{"formula": "Cd₂Hg₃S₂Se₃", "sg": "No. 8", "case": "biaxially strained by -3.6% in the (100) plane", "xc": "r²SCAN", "lattice parameter a [Å]": 14.34, "lattice parameter b [Å]": 4.142, "unit-cell parameter c [Å]": 10.13, "density [g/cm3]": 6.931, "average nearest-neighbor distance [Å]": 2.569, "longest S–X distance (X = first-shell neighbor) [Å]": 2.587}
{"formula": "dhcp Pd", "sg": "P63/mmc", "observed": "Pd (face-centered cubic, Fm-3m): density 12.023 g/cm³ (293 K)", "xc": "r²SCAN", "lattice parameter a [Å]": 2.758, "unit-cell parameter c [Å]": 9.113, "density [g/cm3]": 11.78, "average nearest-neighbor distance [Å]": 2.758, "shortest distance between palladium and a neighbouring atom [Å]": 2.758}
{"formula": "C6H12", "sg": "P21/c", "case": "at 3 GPa", "observed": "C6H12 (P21/c): a = 5.393 Å (single crystal, 110 K, single-crystal X-ray diffraction, on the paper's own axes)", "xc": "HSE06+D3", "lattice parameter a [Å]": 4.974, "lattice parameter b [Å]": 10.46, "unit-cell parameter c [Å]": 9.612, "density [g/cm3]": 1.224, "average nearest-neighbor distance [Å]": 1.090, "shortest bond length from C to its first coordination sphere [Å]": 1.086}
{"formula": "TiMo₃SSe₇", "sg": "No. 8", "xc": "r2SCAN+D3(BJ)", "lattice parameter a [Å]": 26.16, "lattice parameter b [Å]": 3.317, "unit-cell parameter c [Å]": 5.784, "density [g/cm3]": 6.245, "average nearest-neighbor distance [Å]": 2.495, "conventional-cell β [degrees]": 102.8}
{"formula": "Ni₂Cu₂Al₃", "sg": "No. 107", "case": "biaxially strained by +1.2% in the (001) plane", "xc": "r²SCAN", "lattice parameter a [Å]": 2.955, "unit-cell parameter c [Å]": 19.47, "density [g/cm3]": 6.357, "average nearest-neighbor distance [Å]": 2.483, "shortest bond length from Al to its first coordination sphere [Å]": 2.425, "longest Al–X distance (X = first-shell neighbor) [Å]": 2.997}
{"formula": "Ti₄GaSn", "sg": "No. 187", "case": "biaxially strained by +0.5% in the (0001) plane", "xc": "r²SCAN", "lattice parameter a [Å]": 4.649, "unit-cell parameter c [Å]": 5.542, "density [g/cm3]": 6.082, "average nearest-neighbor distance [Å]": 2.699, "shortest bond length from Sn to its first coordination sphere [Å]": 2.684, "longest Sn–X distance (X = first-shell neighbor) [Å]": 3.030}
{"formula": "TaNiPt", "sg": "No. 12", "xc": "r²SCAN", "lattice parameter a [Å]": 4.695, "lattice parameter b [Å]": 8.242, "unit-cell parameter c [Å]": 9.155, "density [g/cm3]": 16.30, "average nearest-neighbor distance [Å]": 2.584, "conventional-cell β [degrees]": 90.25}
{"formula": "SbH₃", "sg": "No. 40", "xc": "rev-vdW-DF2", "remark": "doubtful", "lattice parameter a [Å]": 7.191, "lattice parameter b [Å]": 7.460}
{"formula": "CsRbAg₆Se₄", "sg": "No. 8", "xc": "r²SCAN", "lattice parameter a [Å]": 16.69, "lattice parameter b [Å]": 4.413, "unit-cell parameter c [Å]": 9.145, "density [g/cm3]": 6.320, "average nearest-neighbor distance [Å]": 2.790, "conventional-cell β [degrees]": 112.8}
{"formula": "In2S2Te", "sg": "R3m", "case": "-0.75% uniaxial strain along [0001]", "xc": "r2SCAN+D3(BJ)", "lattice parameter a [Å]": 3.918, "unit-cell parameter c [Å]": 28.28, "density [g/cm3]": 5.582, "average nearest-neighbor distance [Å]": 2.712, "shortest bond length from Te to its first coordination sphere [Å]": 2.822, "longest Te–X distance (X = first-shell neighbor) [Å]": 2.822}
{"formula": "PdLi8", "sg": "I4/mmm", "xc": "r²SCAN", "remark": "doubtful", "lattice parameter a [Å]": 8.810, "unit-cell parameter c [Å]": 4.023, "average nearest-neighbor distance [Å]": 2.732}
{"formula": "AuBiTe", "sg": "C2/c", "case": "+0.8% biaxial strain in the (001) plane", "xc": "HSE06", "lattice parameter a [Å]": 12.27, "lattice parameter b [Å]": 4.770, "unit-cell parameter c [Å]": 12.75, "density [g/cm3]": 9.878, "average nearest-neighbor distance [Å]": 2.757, "shortest bond length from Au to its first coordination sphere [Å]": 2.734}
{"formula": "ZnGeO3", "sg": "Amm2", "xc": "PBEsol", "lattice parameter a [Å]": 3.014, "lattice parameter b [Å]": 5.569, "unit-cell parameter c [Å]": 8.519, "density [g/cm3]": 4.321, "average nearest-neighbor distance [Å]": 1.804}
{"formula": "La₆GeTe₃S₂", "sg": "No. 12", "xc": "r²SCAN", "lattice parameter a [Å]": 7.571, "lattice parameter b [Å]": 13.11, "unit-cell parameter c [Å]": 7.854, "density [g/cm3]": 6.087, "average nearest-neighbor distance [Å]": 3.066, "conventional-cell β [degrees]": 108.7}
{"formula": "TeO2", "sg": "C2/c", "observed": "TeO2 (phase not stated): density 5.91 g/cm³ (one of two forms listed, form not named)", "xc": "HSE06+D3", "lattice parameter a [Å]": 7.207, "lattice parameter b [Å]": 5.200, "unit-cell parameter c [Å]": 5.243, "density [g/cm3]": 5.504, "average nearest-neighbor distance [Å]": 1.905, "conventional-cell β [degrees]": 101.4}
{"formula": "MgIr₂Sn₂", "sg": "No. 164", "xc": "r²SCAN", "lattice parameter a [Å]": 4.472, "unit-cell parameter c [Å]": 5.428, "density [g/cm3]": 11.41, "average nearest-neighbor distance [Å]": 2.688, "shortest distance between iridium and a neighbouring atom [Å]": 2.673}
{"formula": "AuGe₄", "sg": "No. 68", "xc": "r²SCAN", "lattice parameter a [Å]": 5.955, "lattice parameter b [Å]": 10.71, "unit-cell parameter c [Å]": 5.961, "density [g/cm3]": 8.514, "average nearest-neighbor distance [Å]": 2.624, "shortest bond length from Ge to its first coordination sphere [Å]": 2.609}
{"formula": "BaCoZnAl", "sg": "No. 160", "case": "biaxially strained by +1.5% in the (112̄0) plane", "xc": "r²SCAN", "lattice parameter a [Å]": 4.324, "unit-cell parameter c [Å]": 17.46, "density [g/cm3]": 5.145, "average nearest-neighbor distance [Å]": 2.655, "shortest bond length from Al to its first coordination sphere [Å]": 2.470, "longest Al–X distance (X = first-shell neighbor) [Å]": 2.555}
{"formula": "Sr₈InN₄", "sg": "No. 166", "xc": "r²SCAN", "lattice parameter a [Å]": 7.716, "unit-cell parameter c [Å]": 23.70, "density [g/cm3]": 3.554, "average nearest-neighbor distance [Å]": 2.666}
{"formula": "Ta₃Pd", "sg": "No. 223", "xc": "r²SCAN", "lattice parameter a [Å]": 5.165, "density [g/cm3]": 15.65, "average nearest-neighbor distance [Å]": 2.659}
{"formula": "Pt2Ge2TeSe", "sg": "P21", "xc": "HSE06", "lattice parameter a [Å]": 6.150, "lattice parameter b [Å]": 6.154, "unit-cell parameter c [Å]": 6.153, "density [g/cm3]": 10.58, "average nearest-neighbor distance [Å]": 2.512, "conventional-cell β [degrees]": 90.88}
{"formula": "BeO", "sg": "No. 136", "observed": "a = 4.75, c = 2.74 Å (β), density 2.69 g/cm³ (β, tetragonal, theoretical density, high-temperature phase)", "xc": "PBEsol", "lattice parameter a [Å]": 4.614, "unit-cell parameter c [Å]": 2.690, "density [g/cm3]": 2.901, "average nearest-neighbor distance [Å]": 1.618, "shortest bond length from Be to its first coordination sphere [Å]": 1.618, "longest Be–X distance (X = first-shell neighbor) [Å]": 1.673}
{"formula": "Ag₂Zn₂AlGaSe₆", "sg": "No. 1", "case": "uniaxial strain ε = -1.5% along [010]", "xc": "HSE06", "lattice parameter a [Å]": 7.112, "lattice parameter b [Å]": 6.993, "unit-cell parameter c [Å]": 7.206, "density [g/cm3]": 5.230, "average nearest-neighbor distance [Å]": 2.436, "shortest bond length from Ag to its first coordination sphere [Å]": 2.642}
{"formula": "KYIn₂I₆", "sg": "No. 146", "xc": "HSE06", "lattice parameter a [Å]": 8.608, "unit-cell parameter c [Å]": 22.41, "density [g/cm3]": 3.876, "average nearest-neighbor distance [Å]": 3.167}